Simulation summary

Q: What does r2SCAN+rVV10 give for Zr5Te4 (space group I4/m)?
A: The formation energy is -0.98 eV/atom.

Q: What does GGA-PBE give for CaScPd2 (space group Fm-3m)?
A: The density is 6.24 g/cm3, the energy above the convex hull of competing phases is 66 meV atom⁻¹, the cohesive energy is 4.09 eV/atom and the total DOS at the Fermi energy is 0.57 per eV per atom.

Task: estimate the r2SCAN+rVV10 result for Hg2AlTaO6 (space group R-3).
Answer: density 10.47 g/cm3, energy above the convex hull of competing phases 60 meV atom⁻¹ and cohesive energy 5.15 eV/atom

Q: What does HSE give for cubic AlLiRb2Cl6 (space group Fm-3m, No. 225)?
A: The theoretical bandgap is 5.52 eV.

Task: estimate the HSE result for Li2P2S6 (space group C2/m).
Answer: theoretical smallest direct gap 3.22 eV

Task: estimate the r²SCAN result for bcc thorium.
Answer: average volume per atom 32.5 Å3/atom
Experimentally, Th (Im-3m) has a volume of 34.71 Å³/atom (diffraction).

Q: What does r²SCAN give for trigonal strontium aluminum niobate (space group P-3m1, No. 164)?
A: The formation energy is -3.24 eV/atom.

Q: What does RPBE give for Au3In/Au(111), 300 °C, 100 Pa (remark: counted from water less hydrogen)?
A: The energy of adsorbed oxygen is 2.03 eV.

Task: estimate the VASP (PBEsol) result for AuAl2 (C1) at Al richness 0.9.
Answer: A_{100}/A_total 2.76 %, work-function variation 198 meV and mean surface stress 0.222 N/m

Q: What does r²SCAN give for defect chalcopyrite mercury thiogallate?
A: The magnetic moment per atom is 0.00 Bohr magnetons per atom.

Task: estimate the r²SCAN result for orthorhombic barium bromate (space group Fdd2, No. 43).
Answer: formation energy -0.74 eV/atom
Experimentally, Ba(BrO3)2 (phase not stated) has a formation enthalpy of -752.66 kJ/mol, or -0.86676 eV/atom (298 K).

Q: What does r²SCAN give for the tetragonal Sn2CuIrTi2 (101) surface (space group I-42d, No. 122) (remark: may be polar)?
A: The surface energy σ is 1.90 J m⁻².

Task: estimate the DFT code (r2SCAN) result for 4H-SiC, doped with 10^20.1 cm⁻³ Al and 10^19.8 cm⁻³ Ge, grown at 2100 °C with anion share 1.
Answer: log₁₀(p/cm⁻³) 19.57, log10 of the compensating charge concentration in cm⁻³ 15.38 and supersaturation Δμ -0.486 eV

Q: What does r²SCAN give for cubic scandium trifluoride (space group Pm-3m, No. 221)?
A: The formation energy is -4.26 eV/atom.
Experimentally, it has a formation enthalpy of -1585.3 kJ/mol (ReO3 type, 298 K).

Task: estimate the r2SCAN+rVV10 result for triclinic Re2MoSe4 (space group P-1, No. 2).
Answer: magnetic moment per atom 0.00 Bohr magnetons per atom

Task: estimate the VASP (PBEsol, Makov-Payne) result for the complex of one La impurity and an adjacent vacancy (CN = 4 vacant site) in polar-phase HfO2 with Δμ(O) = −4.15 eV.
Answer: trap depth E_t for the first electron 1.50 eV and relaxation energy (1st e⁻) 1.15 eV

Q: What does r²SCAN give for orthorhombic Fe4CaLiP4 (space group Cmmm, No. 65)?
A: The formation energy is -0.59 eV/atom.

Q: What does r2SCAN+rVV10 give for ThCr2Si2-type Rh2BaAs2 (space group I4/mmm, No. 139)?
A: The magnetic moment per atom is 0.00 Bohr magnetons per atom.

Task: estimate the r2SCAN+D4 result for tetragonal ThNAt (space group P4/nmm, No. 129).
Answer: density 9.07 g/cm3 and energy above the convex hull of competing phases -366 meV atom⁻¹

Q: What does r²SCAN give for tetragonal Ga3CuLa (space group I4mm, No. 107)?
A: The average volume per atom is 19.1 Å3/atom.
As measured, it has a volume of 19.17 Å³/atom (293 K, diffraction).

Q: What does r2SCAN+rVV10 (on a learned potential's structures, which DFT didn't relax again where its forces were small, with any size correction from that potential's own relaxations) give for orthorhombic MgNa2Cl4 (space group Pbam, No. 55) (ion: Na, by: vacancy, directions: 1)?
A: The Na vacancy migration barrier is 0.24 eV.

Task: estimate the r²SCAN result for Cu: the Cu(111) surface with 3 O added, structure f0ddbc.
Answer: energy relative to the starting structure -3.41 eV

Q: What does r²SCAN give for cubic Hg3Pa (space group Fm-3m, No. 225)?
A: The theoretical bandgap is 0.00 eV.

Task: estimate the DD-RSH-CAM with spin-orbit coupling result for orthorhombic BeZnS2 (space group Pna21, No. 33).
Answer: offset of the lowest direct gap above the band gap calculated with DD-RSH-CAM 0.09 eV